{"compound": "tetragonal hafnium titanate (HfTiO4)", "space_group": "I4_1md", "system": "under uniaxial strain of +2.4% in the [001] direction", "method": "DFT-r2SCAN", "total energy per atom referenced to zero strain [meV/atom]": 7.909, "uniaxial stress (+ tensile, − compressive) [GPa]": 9.061}
{"compound": "orthorhombic Ti2ZrSi6", "space_group": "C222", "method": "PET-MAD-S 1.6 (machine-learned potential)", "bulk modulus B_0 [GPa]": 126}
{"compound": "orthorhombic NbRbS3", "space_group": "Amm2", "method": "DFT-PBEsol", "remark": "without LO-TO splitting", "highest-frequency Γ mode without LO–TO splitting [cm-1]": 402}
{"compound": "rhombohedral chromium silicon telluride (CrSiTe3)", "space_group": "R-3", "system": "under uniaxial strain of +1.6% in the [1-100] direction", "method": "rVV10", "atomic volume [Å3/atom]": 29}
{"compound": "tetragonal Fe2Sr2OS2H2", "space_group": "I4/mmm", "method": "DFT-r2SCAN", "enthalpy of formation [eV atom⁻¹]": -1.2}
{"compound": "monoclinic Ti3ZrN4O2", "space_group": "Cm", "method": "DFT (LDA)", "remark": "doubtful: it includes the strain energy of another functional's geometry", "excess enthalpy over a mechanical mixture of C2/m Ti2N2O and C2/m Zr2N2O [meV/atom]": -8.705}
{"compound": "tetragonal PdRu3Y4", "space_group": "P4/mmm", "method": "DFT-HSE06", "bulk modulus B_0 [GPa]": 114}
{"compound": "gamma-germanium nitride", "space_group": "Fd-3m", "system": "P = 5 GPa", "method": "DFT-r2SCAN", "atomic volume [Å3/atom]": 10}
{"compound": "CsRbNaAlH6", "space_group": "F-43m", "method": "HLE16", "calculated E_gap [eV]": 3.5}
{"compound": "monoclinic Al2InSe3", "space_group": "C2/m", "method": "rVV10", "remark": "without LO-TO splitting", "highest-frequency Γ mode without LO–TO splitting [cm-1]": 421}
{"compound": "cubic Si3Ge", "space_group": "Fm-3m", "system": "at the lattice parameters of Ga3Ge", "method": "DFT-r2SCAN", "remark": "doubtful: the k-mesh, or the interpolation on it, may be too coarse", "mean density of states in a window of roughly ±0.2 eV centred on E_F [states/eV per atom]": 0.444, "Fermi velocity averaged over the Fermi surface [10⁵ m/s]": 14.30}
{"compound": "monoclinic Bi2Sb2SSeTe4", "space_group": "Cm", "system": "+2% strain along [001], no Poisson relaxation", "method": "DD-r2SCANH", "calculated smallest valence-to-conduction band gap at the same k-point [eV]": 0.690}
{"compound": "monoclinic Hg4SSe2Te", "space_group": "C2/m", "method": "DFT-HSE06", "lowest q = 0 optical phonon frequency ν_opt (minus sign if imaginary) [cm-1]": -108.5}
{"compound": "trigonal Al2CaC2", "space_group": "P-3m1", "system": "biaxial ε_∥ = -2.4%, (0001) plane", "method": "mBEEF", "calculated E_gap [eV]": 1.2}
{"compound": "rhombohedral Zn2Be3S5", "space_group": "R3m", "method": "DFT-r2SCAN", "atomic volume [Å3/atom]": 16}
{"compound": "orthorhombic PbGeO4", "space_group": "Pnc2", "method": "DFT-r2SCAN", "enthalpy of formation [eV atom⁻¹]": -1.3}
{"compound": "hexagonal PdBaSb", "space_group": "P-6m2", "method": "PET-OMat-S (machine-learned potential)", "enthalpy of formation [eV atom⁻¹]": -0.9}
{"compound": "rhombohedral calcium hafnate (CaHfO3)", "space_group": "R-3", "method": "DFT-HSE06", "calculated smallest valence-to-conduction band gap at the same k-point [eV]": 6.822, "energy relative to the Imma phase [meV/atom]": 0.840}
{"compound": "rhombohedral Al2ScCNO", "space_group": "R-3m", "system": "under uniaxial strain of -3% in the [11-20] direction", "method": "SevenNet-l3i5+D3(BJ) (machine-learned potential)", "lowest q = 0 optical phonon frequency ν_opt (minus sign if imaginary) [cm-1]": 105.0}
{"compound": "trigonal LaLiSe2", "space_group": "P-3m1", "method": "DFT (LDA)", "electron band mass [m_0]": 0.69}
{"compound": "tetragonal InCa2O3F", "space_group": "P4/nmm", "method": "DFT-r2SCAN", "directionally averaged hole effective mass (harmonic mean) [m_0]": 0.831}
{"compound": "xenotime-type lutetium phosphate", "system": "under uniaxial strain of -3% in the [001] direction", "method": "DFT-PBEsol", "lowest q = 0 optical phonon frequency ν_opt (minus sign if imaginary) [cm-1]": 106.3, "average lattice thermal conductivity at room temperature [W/m-K]": 15.64, "κ_ph(300 K) perpendicular to the c axis [W/m-K]": 13.50, "c-axis phonon thermal conductivity κ_ph at room temperature [W/m-K]": 19.93, "mean phonon thermal conductivity κ_ph at room temperature, excluding phonon-isotope scattering [W/m-K]": 15.66, "observed": "unstrained LuPO4 (I41/amd): thermal conductivity 11.97 W/(m K) (polycrystal, 98% dense, 293 K, from thermal diffusivity and specific heat)"}
{"compound": "tetragonal Pt3Nb", "space_group": "P4/mmm", "method": "DFT-PBEsol", "Debye temperature (elastic) [K]": 318.6}
{"compound": "tetragonal SnBe2GeP4", "space_group": "I-4", "method": "PET-OMat-S+D3(BJ) (machine-learned potential)", "enthalpy of formation [eV atom⁻¹]": -0.2}
{"compound": "cubic PtHfSi", "space_group": "F-43m", "method": "DFT-r2SCAN", "calculated smallest valence-to-conduction band gap at the same k-point [eV]": 2.494}
{"compound": "orthorhombic LiAuCa", "space_group": "Imm2", "method": "DFT-PBEsol", "remark": "without LO-TO splitting", "highest-frequency Γ mode without LO–TO splitting [cm-1]": 369}
{"compound": "monoclinic copper dialuminide (CuAl2)", "space_group": "P2_1/m", "method": "rVV10", "atomic volume [Å3/atom]": 15, "observed": "CuAl2 (I4/mcm): volume 14.96 Å³/atom (diffraction)"}
{"compound": "KCu3Se2", "space_group": "P-3m1", "system": "on the lattice of RbCu3Se2", "method": "HLE17", "calculated smallest valence-to-conduction band gap at the same k-point [eV]": 2.875}
{"compound": "orthorhombic Li4Cs2AsSb", "space_group": "Pmm2", "method": "PET-MAD-S 1.6 (machine-learned potential)", "remark": "without LO-TO splitting", "highest-frequency Γ mode without LO–TO splitting [cm-1]": 438}
{"compound": "trigonal mercury telluride (HgTe)", "space_group": "P3_221", "method": "DFT-HSE06", "calculated E_gap [eV]": 1.4, "observed": "HgTe (zincblende, F-43m): band gap 0.0 eV (298 K, zero-gap, direct)"}
{"compound": "GaP", "space_group": "P42/mnm", "method": "DFT-r2SCAN", "highest Γ-point phonon frequency of the simulation cell [cm-1]": 398.8}
{"compound": "Pd3FeZn2", "space_group": "P4/mmm", "method": "HSEsol", "magnetization M [Bohr magnetons per atom]": 0.6}